First-principles data

Ta2C (space group Pnnm); HSE06 hybrid DFT; volume: 13.7 Å³ per atom [observed: Ta2C (P-3m1): volume 13.77 Å³/atom (293 K, diffraction)]